Simulation summary

Compound & Symmetry & Case & Functional & Remark & Result & lab value \\
\hline
fluorite-type SrCl2 & Fm-3m & Ag substituting for Sr, 1 in 8 & DFT-PBE & - & net spin magnetization integrated over the cell 0.997 μ_B; max. atomic spin moment m$_s$ 0.204 μ_B & - \\
AlBSb2 & R3m & neutral Sb vacancy (next to 3 Al and 1 B), 28-atom cell, from the pure elements & PET-OMAD-S (machine-learned potential) & - & E$_{form}$ 0.91 eV & - \\
Re$_2$C & P6$_3$/mmc & (10$\bar{1}$0) surface plane, 7.4-Å-thick slab & DFT-PBE & - & nearest-neighbor distance averaged over all atoms 2.106 Å; slab thickness d between the centres of the outermost atoms 5.532 Å; separation of the closest pair of atoms 2.077 Å & - \\
ordered In$_{0.125}$Ga$_{0.875}$Se$_{0.625}$S$_{0.375}$ & - & nanosheet & DFT-PBE & - & electron band mass 0.19 m_0 & - \\
ordered Si$_{0.75}$Ge$_{0.25}$ & P$\bar{4}$m2 & - & SevenNet-l3i5 (machine-learned potential) & - & V/N 21.2 Å^3/atom & - \\
AlInO$_3$ & R3c & (11$\bar{2}$0) surface plane, 7.7-Å-thick slab & MACE-MPA-0 (machine-learned potential) & - & surface energy σ 1.22 J m-2 & - \\
ScAl$_5$N$_6$ & C2/m & - & LAK & doubtful: it includes the strain energy of another functional's geometry & ΔE$_f$ -1.43 eV per atom & - \\
PbSb2O6-type SrSb2O6 & P-31m & (10-11) surface, 7.0 Å film & HSE06@PBE & - & valence band maximum below the vacuum level 8.00 eV & - \\
GaAlNP & R3m & (11-20) surface, 7.1 Å film & DFT (LDA) & - & valence band maximum below the vacuum level 5.48 eV & - \\
Fe$_2$ZrSi$_2$ & I4/mmm & (100) surface plane, 5.7-Å-thick slab & DFT-PBE & doubtful: it includes the strain energy of another functional's geometry & surface energy σ 2.63 J m-2 & - \\
titanium(IV) oxide-B & - & (100) surface plane, 5.8-Å-thick slab & DFT-PBEsol & - & valence band maximum below the vacuum level 7.97 eV & TiO2 (anatase, I41/amd): ionisation energy = 7.3 eV (valence band maximum relative to vacuum) \\
TiNbO4 & I-4m2 & (100) surface, 7.9 Å film & HSE03 & - & computed energy band gap 0.00 eV & - \\
ordered Ta$_{0.5}$Nb$_{0.5}$N & P3m1 & Mo$_{\mathrm{Ta}}$ defect (site 3 of 3), 16.7% Mo-doped & DFT (r2SCAN) & - & unit-cell edge length a 2.958 Å; length of lattice vector c 16.79 Å; mean distance between the dopant and its 6 nearest neighbours 2.180 Å; change in cell volume per atom -0.424 % & - \\
trigonal tellurium & P3$_1$21 & (0001) surface plane, 6.0-Å-thick slab & DFT-PBE & doubtful: it includes the strain energy of another functional's geometry & surface energy σ 0.11 J m-2 & - \\
Au6Cu & R-3m & (11-20) surface, 7.3 Å film & EAM (force field) & - & surface energy σ 1.51 J m-2 & - \\
ordered Ga$_{0.2}$Al$_{0.8}$As & Imm2 & (100) surface plane, 4.0-Å-thick slab & DFT (LDA) & doubtful: it includes the strain energy of another functional's geometry & surface energy σ 0.74 J m-2 & - \\
Sc$_4$AlInN$_6$ & C2/m & - & DFT (LDA) & doubtful: it includes the strain energy of another functional's geometry & mixing enthalpy with respect to Immm Sc$_2$InN$_3$ and Immm Sc$_2$AlN$_3$ 7.748 meV atom⁻¹ & - \\
ordered Ta$_{0.5}$Nb$_{0.5}$C & P$\bar{6}$m2 & (11$\bar{2}$0) surface plane, 9.2-Å-thick slab & DFT (LDA) & - & vacuum work function 4.40 eV & - \\
tetragonal rutile tin(IV) oxide & - & In$_{\mathrm{Sn}}$ defect, 1 out of 8 & DFT-PBE & doubtful: it includes the strain energy of another functional's geometry & substitution energy E$_{sub}$ 1.86 eV & - \\
monoclinic hafnium(IV) oxide & - & La$_{\mathrm{Hf}}$ defect, 1 out of 8 & DFT-PBEsol & - & unit-cell edge length a 5.229 Å; b-axis lattice constant 5.239 Å; length of lattice vector c 5.337 Å; mean distance between the dopant and its 7 nearest neighbours 2.369 Å; change in cell volume per atom 4.975 % & - \\
V$_3$Bi$_2$ & R$\bar{3}$m & - & DFT (r2SCAN) & - & density 9.908 g/cm³; nearest-neighbor distance averaged over all atoms 2.684 Å; unit-cell edge length a 5.649 Å; length of lattice vector c 20.77 Å; mean bond length at the Bi site for 6-fold coordination 2.854 Å & - \\
VNbO$_4$ & P2$_1$/c & (010) surface plane, 4.7-Å-thick slab & DFT-PBEsol & - & valence band maximum below the vacuum level 5.07 eV & - \\
matlockite (PbFCl) & - & - & LDA (VWN) & - & computed widest DOS gap near the Fermi level E$_F$ 3.194 eV; computed electronic gap between occupied and empty levels 3.194 eV & band gap = 5.2 eV (single crystal, reflection spectroscopy) \\
GeSi5N8 & Pm & O substituting for N (site 8 of 8), 1 in 16 & DFT-PBE & - & unit-cell edge length a 7.804 Å; b-axis lattice constant 2.952 Å; length of lattice vector c 7.801 Å; mean distance between the dopant and its 3 nearest neighbours 1.868 Å; change in cell volume per atom 1.952 % & - \\
Li2TaSbO6 & R-3 & (11-20) surface, 7.8 Å film & PW91 & doubtful: it includes the strain energy of another functional's geometry & surface energy σ 1.35 J m-2 & - \\
Ti2SiGe & P-6m2 & (010) surface, 5.2 Å film & revPBE & - & vacuum work function 3.68 eV & - \\
Y2Sc3AlIn2N8 & Pmm2 & - & DFT-PBE & - & harmonic mean of the directional hole effective masses 0.469 m_0; frequency of the highest optical mode at Γ in the computed cell 638.7 cm^-1 & - \\
Ni3Cu3Sn2 & P-6m2 & - & PET-OMat-S (machine-learned potential) & - & B$_0$ 137 GPa & - \\
YPtGa$_3$ & I$\bar{4}$m2 & V$_{\mathrm{Ga}}^{×}$ defect (4-fold site), 25 atoms per supercell & DFT-PBEsol & - & density of states N(E) averaged over approximately E$_F$ ± 0.4 eV 0.465 states/eV per atom & - \\
ordered In$_{0.8}$Al$_{0.2}$P$_{0.2}$As$_{0.8}$ & Cm & Al$_{\mathrm{i}}^{×}$ defect, 30-site supercell, all Δμ = 0 relative to the elemental phases & PBEsol+D3 & doubtful: it includes the strain energy of another functional's geometry & E$_{form}$ 2.08 eV & - \\
monoclinic indium(II) selenide & - & nanosheet, 4-layer & hybrid DFT (HSE06) & - & valence band maximum below the vacuum level 5.86 eV & - \\
MnZnS$_2$ & P4/mmm & Cu$_{\mathrm{Mn}}$ defect, 1 out of 8 & DFT (LDA) & - & unit-cell edge length a 3.455 Å; length of lattice vector c 4.964 Å; mean distance between the dopant and its 6 nearest neighbours 2.479 Å; change in cell volume per atom -0.364 % & - \\